Simulation summary

Calculations on MgFePt2 (space group P4/mmm) (+0.5% biaxial strain in the (001) plane) with DFT-PBEsol yield a density of states within about 0.2 eV of the Fermi energy of 0.517 states/eV per atom, a mean Fermi speed of 5.052 10⁵ m/s, a near-EF spin polarization of -45.65 %, a maximum site-projected spin moment of 2.993 μB, a strain energy per atom of 0.521 meV/atom and an average in-plane normal stress (+ tensile, − compressive) of 1.240 GPa.
Calculations on beta-Ga2Se3 (space group Cc, #9) (under biaxial strain of +1.6% in the (001) plane) with PET-OMAD-S+D3(BJ) (machine-learned potential) yield a strain energy per atom of 3.157 meV/atom and an average in-plane normal stress (+ tensile, − compressive) of 1.325 GPa.
Calculations on LuMgNO (space group P4/mmm, #123) with hybrid DFT (HSE06) yield a theoretical E_gap of 2.13 eV.
With WC, we obtain for AsCaLi (space group I4/mmm, #139) a density of states within about 0.2 eV of the Fermi energy of 0.182 states/eV per atom.
With MACE-MPA-0 (machine-learned potential), we obtain for Al2O5Zr (space group Cmcm, #63) (under biaxial strain of +0.5% in the (001) plane) a V/N of 11.6 Å³/atom.
With optPBE-vdW, we obtain for Ga3AlP2Sb2 (space group Pmm2) a lowest Γ-point phonon frequency excluding acoustic modes (imaginary reported as negative) of 47.58 1/cm.
Calculations on B2 RhAl (space group Pm-3m) (+1% uniaxial strain along [110]) with PET-OMat-S (machine-learned potential) yield a lowest Γ-point phonon frequency excluding acoustic modes (imaginary reported as negative) of 260.9 1/cm.
With DFT-PBEsol, we obtain for O2Rb2Zn (space group I4/mmm, #139) a low-frequency dielectric constant of 6.9.
With DFT-PBEsol, we obtain for SnTe8V4 (space group F-43m, #216) a density of states within about 0.4 eV of the Fermi energy of 0.556 states/eV per atom, a near-EF spin polarization of -24.35 %, a Hill-averaged shear modulus GH of 28.24 GPa, a Hill Young's modulus EH of 72.26 GPa, an elastic constant C11 of 88.36 GPa and an elastic constant C12 of 37.70 GPa.
Calculations on Ge3HfN8Si2 (space group R3m, #160) with DFT (r2SCAN) yield a CBM effective mass of 0.39 m_0.
Calculations on AlAsIn5N5 (space group P3m1, #156) with DFT-PBEsol yield a density of states within about 0.4 eV of the Fermi energy of 0.141 states/eV per atom, a Hill-averaged shear modulus GH of 33.62 GPa, a Hill Young's modulus EH of 91.96 GPa, an elastic constant C11 of 177.2 GPa, an elastic constant C12 of 84.43 GPa and an elastic constant C13 of 76.58 GPa.
With hybrid DFT (HSE06), we obtain for As4B4InN (space group R3m, #160) a V/N of 14.1 Å³/atom.
Calculations on ScAu4 (space group I4/m) (+1.6% uniaxial strain along [110]) with DFT-PBEsol yield a V/N of 17.3 Å³/atom.
Calculations on GeMgN2 (space group I-42d, #122) (P = 3 GPa) with DFT-PBEsol yield a V/N of 11.5 Å³/atom.
Calculations on AsF6Tl (space group R-3, #148) (ε_biax = +3% in the (11-20) plane, all other strains zero) with DFT (r2SCAN) yield a strain energy per atom of 3.568 meV/atom and an average in-plane normal stress (+ tensile, − compressive) of 1.130 GPa.
Calculations on InLi2Se4Y (space group P2/m, #10) with DFT-PBEsol yield an incompressibility of 45 GPa.
Calculations on As2In3 (space group R-3m, #166) with hybrid DFT (HSE06) yield a V/N of 24.3 Å³/atom.
Calculations on Hf2Au3Rh (space group P4mm) with DFT (r2SCAN) yield a (ρλ)_c of 48.75 10⁻¹⁶ Ω m².
Calculations on HfZrSnS6 (space group Cm) (+2% biaxial strain in the (001) plane, other dimensions held) with CAM-B3LYP yield a theoretical minimum direct band gap of 4.842 eV.
With hybrid DFT (HSE06), we obtain for SrScIr4 (space group F-43m) a V/N of 17.6 Å³/atom.
With DFT-PBEsol, we obtain for Ac2Cl2SSe (space group P-4m2, #115) a theoretical E_gap of 3.31 eV.
Measurements on unstrained FeCo2Ga (Fm-3m) find a volume of 11.80 Å³/atom (diffraction). Calculations on FeCo2Ga (space group Fm-3m) (+2.4% biaxial strain in the (001) plane) with optB86b-vdW yield a V/N of 11.6 Å³/atom.
In the lab, HfO2 (monoclinic, P21/c) at ambient pressure shows a thermal conductivity of 1.14 W/(m K). With DFT-PBEsol, we obtain for monoclinic HfO2 (space group P21/c, #14) (P = 6 GPa) a lowest Γ-point phonon frequency excluding acoustic modes (imaginary reported as negative) of 133.6 1/cm, a lattice thermal conductivity at room temperature, averaged over x, y and z of 15.85 W/m·K and a κl,avg (300 K, no isotope scattering) of 15.92 W/m·K.
Calculations on Al4O10TiZr (space group Amm2, #38) with BEEF-vdW yield an E_f of -3.11 eV per atom.
With DFT-PBEsol, we obtain for CdHg2O5Zn2 (space group R3m, #160) an E_f of -0.84 eV per atom.
Measurements on La2LiNbO6 (P21/c) find a = 5.603, b = 5.763 Å (3.5 K, neutron powder diffraction, on the paper's own axes). With DFT (r2SCAN), we obtain for double perovskite La2LiNbO6 (under biaxial strain of +0.5% in the (001) plane) an a-axis length of 5.648 angstrom, a cell parameter along the b axis of 5.806 angstrom, a c of 9.697 angstrom, a ρ of 6.063 g/cc, an average nearest-neighbor distance of 2.085 angstrom and a minimum distance from Nb to its nearest neighbors of 1.986 angstrom.
With PET-MAD-S 1.6 (machine-learned potential), we obtain for PSi (space group R3m, #160) (remark: doubtful: it includes the strain energy of another functional's geometry) a relative total energy (R-3m phase taken as zero) of -3.38 meV/atom.
Calculations on AlGaIn2N2P2 (space group Amm2, #38) with DFT (r2SCAN) yield a V/N of 17.5 Å³/atom.
Calculations on BaAg2Pb2 (space group I4/mmm) with hybrid DFT (HSE06) (remark: without LO-TO splitting) yield a top zone-centre optical mode of 120 1/cm.
Calculations on Ge2MgSrZn2 (space group P-3m1, #164) (under biaxial strain of -0.8% in the (0001) plane) with r2SCAN+rVV10 yield a density of states within about 0.2 eV of the Fermi energy of 0.115 states/eV per atom, a strain energy per atom of 1.415 meV/atom and an average in-plane normal stress (+ tensile, − compressive) of -1.386 GPa.
With MACE-MPA-0 (machine-learned potential), we obtain for HfP2Zr3 (space group I4mm, #107) a lowest Γ-point phonon frequency excluding acoustic modes (imaginary reported as negative) of 96.53 1/cm.
Calculations on CdKLiTe2 (space group P3m1, #156) with HSEsol yield a theoretical minimum direct band gap of 1.618 eV.